Calculated properties

PBEsol run on GeSe, two-dimensional (2D) nanosheet, in-plane εxx = εyy = -0.8% finished: calculated smallest direct gap = 0.814 eV
GFN1-xTB (tight binding) run on gamma-Si3N4, biaxially strained by +1.6% in the (110) plane finished: calculated smallest direct gap = 4.151 eV [measured: unstrained Si3N4 (Fd-3m): band gap = 4.85 eV (powder, soft X-ray emission and absorption)]
LDA run on Sc3GaO6 (R3) finished: calculated smallest direct gap = 4.198 eV
LDA run on ordered WSe0.25Te1.75 (P3m1), uniaxial [1-100] strain of -3% finished: calculated smallest direct gap = 0.750 eV
PBE run on KLaZr2O6 (Amm2) finished: calculated smallest direct gap = 3.550 eV
r2SCAN run on rock-salt CaS, P = 2 GPa finished: calculated smallest direct gap = 3.585 eV [measured: CaS (NaCl structure, Fm-3m) at ambient pressure: smallest direct gap = 5.34 eV (2 K, at X)]
PBEsol run on CdAs2O6 (P-31m), biaxially strained by -1.5% in the (0001) plane finished: calculated smallest direct gap = 2.698 eV
LDA run on tetragonal HfO2 finished: calculated smallest direct gap = 4.653 eV [measured: HfO2 (monoclinic, P21/c): smallest direct gap = 5.61 eV (powder, 300 K, diffuse reflectance)]
GW (G0W0 from PBE) run on wurtzite GaP, +3% (0001) biaxial strain, out-of-plane dimension fixed finished: calculated smallest direct gap = 1.400 eV [measured: GaP (wurtzite, P63mc): band gap = 2.13 eV (nanostructure, 4 K)]
PBEsol run on Cd7S5Se2 (R3m), uniaxial [1-100] strain of +1% finished: calculated smallest direct gap = 0.517 eV
HSE06@PBE run on Zn3S2Se (P3m1), +1.5% biaxial strain in the (0001) plane finished: calculated smallest direct gap = 2.472 eV
PBE0@PBE run on Ge2SiN4 (P21/m), -0.8% biaxial strain in the (010) plane finished: calculated smallest direct gap = 4.984 eV
HSE06+D3(BJ)+SOC run on CaSrAsI (Pmm2), constrained to the SrCaPI lattice finished: calculated smallest direct gap = 1.738 eV
PBE run on ordered Hf0.5Zr0.5S2, two-dimensional (2D) nanosheet, in-plane εxx = εyy = +1.5% finished: calculated smallest direct gap = 1.382 eV
HSE06@PBE run on InAl2As2Sb (Cm), on the lattice of GaAl2As2Sb finished: calculated smallest direct gap = 1.669 eV
PBE0@PBE run on MgAl2HfO6 (R32) finished: calculated smallest direct gap = 6.198 eV